When NbTiSiGe in Pmmm (under 10 GPa pressure) is calculated with PBEsol, the N(E) within ~0.2 eV of EF is 0.573 states/eV per atom and the average band velocity magnitude at EF is 4.775 10⁵ m/s.
When LaSc2S4I in P4/mmm (under uniaxial strain of -3% in the [100] direction, other dimensions fixed) is calculated with PBEsol, the calculated min. direct gap is 0.637 eV.
When rock-salt BeO is calculated with PBE0, the calculated electronic band gap is 10.9 eV. In experiments on BeO (P63mc), the band gap is 10.6 eV.
When VHf2S3Se3 in P3m1 is calculated with PBEsol, the net magnetization is 0.1 μB/atom.
We ran PBE on TlAlCO in P63mc and found that its atomic volume is 14 Å³ per atom.
We ran PBE+D3 on 14H-SiC (+1.5% (10-10) biaxial strain, out-of-plane dimension fixed) and found that its calculated electronic band gap is 1.7 eV. Experiment gives unstrained SiC (6H, P63mc) a band gap of 2.9 eV (298 K).
We ran HSE06 on rock-salt NaCl in Fm-3m (same cell size and shape as AgCl) and found that its calculated min. direct gap is 6.956 eV. In the lab, unstrained NaCl (Fm-3m) shows a band gap of 8.5 eV.
We ran rev-vdW-DF2 on the bismuth cobalt nickel oxide Bi2CoNiO6 in P4mm (-1% uniaxial deformation along [001]) and found that its calculated electronic band gap is 0.0 eV.